First-principles data

compound, symmetry, case, method, result, measured
monoclinic Mo3AlGe5, "C2, monoclinic", non-spin-polarized, r2SCAN meta-GGA, ρ_calc 8.32 g/cc; DOS at the Fermi level 0.363 per eV per atom, -
SiS2, I-43m, -, r2SCAN meta-GGA, maximum zone-center phonon frequency without the nonanalytic correction 568 cm⁻¹; Raman shift of the strongest line from 120 to 400 cm⁻¹ 334 cm⁻¹; Raman efficiency of the most intense line between 120 and 400 cm⁻¹ 621.4 10⁻⁹ per cm and steradian; fraction of the full spectrum's integrated Raman intensity due to the strongest line from 120 to 400 cm⁻¹ 55 %; Raman efficiency summed over all non-longitudinal modes between 120 and 400 cm⁻¹ 1012.9 10⁻⁹ per cm and steradian, "SiS2 (bulk chain structure of edge-sharing tetrahedra, Ibam): highest zone-centre phonon 630 cm⁻¹ (Raman)"
orthorhombic Li2In2AlGe2As, "Cmc2_1, orthorhombic", -, HSE06 hybrid DFT, theoretical E_gap 0.8 eV, -
trigonal AlSnAsO6, "P312, trigonal", -, r2SCAN meta-GGA, enthalpy of formation -2.1 eV atom⁻¹, -
orthorhombic TaW2C2N, "Amm2, orthorhombic", -, r2SCAN meta-GGA, "ρph(300 K) along the best-conducting direction (r2SCAN) 18.42 μΩ-cm; resistivity anisotropy ρ_max/ρ_min (r2SCAN) 1.38; ρph(77 K) from Ziman's formula with r2SCAN 1.58 μΩ-cm; r2SCAN relative temperature coefficient of the electron-phonon resistivity, d(ln ρ)/dT, at room temperature 0.493 % per K; Drude mean free time of electrons at room temperature from the r2SCAN functional 45.2 fs; plasma energy ħω_p (r2SCAN) 2.31 eV", -
hexagonal Li3W2N4, "P-6m2, hexagonal", -, r2SCAN meta-GGA, volume 9 Å^3/atom, -
tetragonal Pb2HfTiO6, "P4mm, tetragonal", -, "r²SCAN with the gap of HSE06, with independent particles", extinction coefficient k of the film at 532 nm 0.00; film n at 532 nm 2.48, -
hexagonal CsNb6S8, "P-6, hexagonal", -, r2SCAN meta-GGA, logarithmic moment ω_log of the Eliashberg spectral function at the r2SCAN level 13.9 meV; clean-limit London penetration depth (r2SCAN) 110 nm; coherence length ξ of the defect-free superconductor calculated with the r2SCAN functional 519 nm; superconducting gap variation over the Fermi surface (r2SCAN) 82 %; λep⟨(ħω)²⟩ with the r²SCAN functional 139 meV², -
ZnBe4Te5, I-4, temperature: 300, r2SCAN meta-GGA, "r2SCAN Boltzmann-transport lattice thermal conductivity κl along the best-conducting direction at room temperature 22.03 W/(m K); κL (avg., isotopically pure, 300 K, r2SCAN-BTE) 25.09 W/(m K); 4-phonon to total scattering rate ratio for heat-carrying modes (phonon BTE, r2SCAN, 300 K) 6.3 %; κ-weighted median phonon MFP (r2SCAN, BTE, 300 K) 167.4 nm; aa component of the lattice thermal conductivity tensor at room temperature (BTE with r2SCAN force constants) 21.86 W/(m K); phonon thermal conductivity along b at room temperature from r²SCAN Boltzmann transport calculations 21.86 W/(m K)", -
rhombohedral Pb3Bi3InTe8, "R-3m, rhombohedral", -, r²SCAN+rVV10, magnetic moment 0.0 Bohr magnetons per atom, -
tetragonal Si16BC14N, "P-42m, tetragonal", -, r2SCAN meta-GGA, r2SCAN Boltzmann-transport lattice thermal conductivity κl along the best-conducting direction at room temperature 295.55 W/(m K), -
orthorhombic B5CN4, "Immm, orthorhombic", spin-orbit: if heavy, linear response in r²SCAN, electron-phonon coupling constant 0.21, -